Calculated properties

formula; space group; case; functional; remark; result; experiment
LiClF4; I-4; -; r2SCAN meta-GGA; -; "density 2.27 g/cm³; energy above competing phases 51 meV/atom; cohesive energy 2.49 eV/atom"; -
Ca5Sn2As6; Pbam; -; r2SCAN meta-GGA; -; calculated band gap 0.56 eV; -
orthorhombic LaPtIn2; Cmcm, No. 63; -; r2SCAN meta-GGA; -; "density 9.84 g/cm³; energy above competing phases 4 meV/atom; cohesive energy 4.50 eV/atom; states at Fermi level 0.67 per eV per atom"; -
hexagonal CaNi; P63/mmc, No. 194; -; r2SCAN+rVV10; -; "density 3.37 g/cm³; energy above competing phases 7 meV/atom; cohesive energy 3.65 eV/atom; states at Fermi level 0.67 per eV per atom"; -
PaAlC2; P3m1; -; r2SCAN meta-GGA; -; net moment 0.00 μB/atom; -
InSbO2F4; P2/c; (010) surface; HSE06, as a correction to r2SCAN+rVV10; from the mean of two faces 2.2 eV apart; "ionisation energy by HSE06 9.16 eV; electron affinity by HSE06 at the most stable face 5.83 eV"; -
cubic Ca4Ir7As6; Im-3m, No. 229; -; r2SCAN meta-GGA; -; "density 11.19 g/cm³; energy above competing phases 8 meV/atom; cohesive energy 5.18 eV/atom; states at Fermi level 0.45 per eV per atom"; -
In3W2Se7; P-6; -; r2SCAN meta-GGA; -; energy of formation -0.63 eV/atom; -
tetragonal ReAlGe; P4/nmm, No. 129; -; r2SCAN meta-GGA; -; "density 11.05 g/cm³; energy above competing phases 33 meV/atom; cohesive energy 5.18 eV/atom"; -
orthorhombic Nb2GeB2; Pmmn, No. 59; -; r2SCAN meta-GGA; -; net moment 0.00 μB/atom; -
tetragonal EuAg8Hg15Ga8S32; P-4, No. 81; -; r2SCAN meta-GGA; -; "density 6.07 g/cm³; energy above competing phases 31 meV/atom; cohesive energy 2.81 eV/atom"; -
cubic Ni2B; Fm-3m, No. 225; -; r2SCAN meta-GGA; -; bulk modulus 249 GPa; Ni2B (I4/mcm): bulk modulus = 236.8 GPa (powder, high-pressure X-ray diffraction)
trigonal ordered SnSe0.75S1.25; P3m1, No. 156; -; HSE06 hybrid DFT; -; calculated least direct gap 1.79 eV; SnSe0.75S1.25 (alloy, P-3m1): optical gap = 1.71 eV (300 K, piezoreflectance)
Ba13W10O39; R-3m; -; r2SCAN meta-GGA; the magnetic order is undecided; net moment 0.01 μB/atom; -
cubic ZrP; Fm-3m, No. 225; H in an interstitial position; r2SCAN meta-GGA; -; "binding energy of one added H atom -1.12 eV; volume that one added H atom takes up 2.4 Å³; change of the cell's net moment with one H atom added 0.00 μB"; -
monoclinic Cd5O2(PO4)2; P21/c, No. 14; (111) surface plane; r2SCAN+rVV10; perhaps lowered by a distortion; surface energy 1.06 J/m2; -
NpZr2C2N; P4/nmm; -; DFT (PBEsol); -; "density 9.69 g/cm³; energy above competing phases 92 meV/atom; states at Fermi level 0.73 per eV per atom"; -
orthorhombic NaLiCaBr4; Pnma, No. 62; -; HSE06 hybrid DFT; -; calculated least direct gap 5.81 eV; -
tetragonal MgAs4; P41212, No. 92; -; r2SCAN+rVV10; -; energy of formation -0.30 eV/atom; formation enthalpy = -126 kJ/mol (298 K)
FeNiP; P4/nmm; -; r2SCAN meta-GGA; -; "shear modulus 84 GPa; Young's modulus 215 GPa"; -
orthorhombic HfFeAl; Imma, No. 74; -; r2SCAN meta-GGA; -; volume 15.7 Å³/atom; -
monoclinic W19Co2Si3; C2/m, No. 12; -; a learned potential, on a structure that the potential relaxed and DFT didn't; -; "volume by a learned potential, on a structure that it relaxed and DFT didn't 14.82 Å³ per atom; formation energy by a learned potential, on a structure that it relaxed and DFT didn't 0.013 eV per atom; energy above rivals by a learned potential, on a structure that it relaxed and DFT didn't 128 meV per atom"; -
trigonal KNi2GaO6; P-31m, No. 162; -; r2SCAN+U; -; energy of formation -1.34 eV/atom; -
triclinic ordered Ge5.5Si6.5AsS26; P1, No. 1; -; r2SCANh; -; net moment 0.00 μB/atom; -